{"formula": "Mg2Zn3O5", "sg": "R3m", "xc": "SevenNet-0+D3(BJ) (machine-learned potential)", "volume [Å³ per atom]": 12.1}
{"formula": "MoRu", "sg": "P-3m1", "xc": "vdW-DF-cx", "volume [Å³ per atom]": 14.6}
{"formula": "Ti3TaSi8", "sg": "C222", "xc": "r2SCAN", "volume [Å³ per atom]": 14.1}
{"formula": "Nb2CN", "sg": "C2/m", "xc": "PBE", "volume [Å³ per atom]": 11.1}
{"formula": "ordered Zr0.5Ti0.5N", "sg": "P4/mmm", "case": "uniaxial [001] strain of -1.5%", "xc": "PBE", "volume [Å³ per atom]": 10.9}
{"formula": "KNi2In9", "sg": "P6/mmm", "xc": "PBE", "volume [Å³ per atom]": 24.9, "measured": "volume = 23.64 Å³/atom (293 K, diffraction)"}
{"formula": "BiRhO2S", "sg": "P4mm", "xc": "PBE", "volume [Å³ per atom]": 16.5}
{"formula": "demicheleite-(Cl) (BiSCl)", "case": "uniaxial [010] strain of +2%", "xc": "PET-MAD-S 1.6+D3(BJ) (machine-learned potential)", "volume [Å³ per atom]": 25.9, "measured": "unstrained BiSCl (Pnma): volume = 25.79 Å³/atom (diffraction)"}
{"formula": "HfZr2SnSe8", "sg": "Cm", "xc": "PBE+D3(BJ)", "volume [Å³ per atom]": 24.8}
{"formula": "NaAuTe", "sg": "P63/mmc", "case": "uniaxial [0001] strain of +1%", "xc": "vdW-DF", "volume [Å³ per atom]": 28.5, "measured": "unstrained NaAuTe (P63/mmc): volume = 25.54 Å³/atom (diffraction)"}
{"formula": "ZrTi3Si3Ge", "sg": "Pm", "xc": "PBE", "volume [Å³ per atom]": 16.0}
{"formula": "Ti3SiO8", "sg": "C2/m", "xc": "GFN1-xTB (tight binding)", "volume [Å³ per atom]": 8.9}
{"formula": "ordered W0.5Mo0.5N", "sg": "P-3m1", "case": "biaxially strained by -2% in the (0001) plane", "xc": "PBEsol", "volume [Å³ per atom]": 9.6}
{"formula": "Ta5NbN6", "sg": "R3", "case": "at 9 GPa", "xc": "PBE", "volume [Å³ per atom]": 12.7}
{"formula": "Ta6AlSiC4", "sg": "P-6m2", "xc": "PET-OMat-S (machine-learned potential)", "volume [Å³ per atom]": 13.2}
{"formula": "Rb3Cl2Br", "sg": "P-6m2", "xc": "PBE+D3(BJ)", "volume [Å³ per atom]": 37.4}
{"formula": "HfGeN2", "sg": "P4/mmm", "xc": "r2SCAN+rVV10", "volume [Å³ per atom]": 11.7}
{"formula": "SnTiN2", "sg": "R-3m", "xc": "LDA", "volume [Å³ per atom]": 11.8}
{"formula": "CdZnSSe", "sg": "P3m1", "case": "under an applied pressure of 1 GPa", "xc": "PBE", "volume [Å³ per atom]": 24.4}
{"formula": "rutile NbO2", "case": "under an applied pressure of 2 GPa", "xc": "r2SCAN", "volume [Å³ per atom]": 11.7, "measured": "NbO2 (I41/a) at ambient pressure: volume = 11.72 Å³/atom (diffraction)"}
{"formula": "Cd2ZnTe3", "sg": "Imm2", "xc": "PET-MAD-S 1.6 (machine-learned potential)", "volume [Å³ per atom]": 32.8}
{"formula": "TlGeI3", "sg": "P21/m", "xc": "PBE", "volume [Å³ per atom]": 42.2}
{"formula": "Mg2In2O5", "sg": "P63/mmc", "xc": "PET-MAD-S 1.6 (machine-learned potential)", "volume [Å³ per atom]": 12.9}
{"formula": "ordered W0.5Mo0.5Se2", "sg": "P-6m2", "xc": "r2SCAN+rVV10", "volume [Å³ per atom]": 20.7}
{"formula": "OsAgS3", "sg": "R3c", "case": "biaxially strained by +2% in the (0001) plane", "xc": "PBE", "volume [Å³ per atom]": 18.3}
{"formula": "rock-salt InTe", "case": "biaxially strained by -3.6% in the (001) plane", "xc": "r2SCAN", "volume [Å³ per atom]": 29.1, "measured": "unstrained InTe (Fm-3m): volume = 29.22 Å³/atom (diffraction)"}
{"formula": "BaAgBi", "sg": "P63/mmc", "case": "at 1 GPa", "xc": "SevenNet-0 (machine-learned potential)", "volume [Å³ per atom]": 33.3, "measured": "BaAgBi (P63/mmc) at ambient pressure: volume = 32.17 Å³/atom (293 K, diffraction)"}
{"formula": "ordered GaSe0.25S0.75", "sg": "P-3m1", "case": "P-3m1-ordered, unlike-pair fraction 17%", "xc": "PBE+D3(BJ)", "volume [Å³ per atom]": 22.5}
{"formula": "Mn3PtC", "sg": "P-4m2", "xc": "PBEsol", "volume [Å³ per atom]": 11.3}
{"formula": "MnS", "sg": "P63/mmc", "xc": "r2SCAN", "remark": "not the ground state; doubtful", "volume [Å³ per atom]": 18.0, "measured": "MnS (F-43m): volume = 21.95 Å³/atom (diffraction)"}
{"formula": "rock-salt ScN", "case": "uniaxial [110] strain of -2.4%", "xc": "PBEsol", "volume [Å³ per atom]": 11.0, "measured": "unstrained ScN (Fm-3m): volume = 10.94 Å³/atom (diffraction)"}
{"formula": "HCrO2", "sg": "Pmn21", "xc": "LDA", "remark": "not the ground state", "volume [Å³ per atom]": 7.4, "measured": "volume = 7.82 Å³/atom (diffraction)"}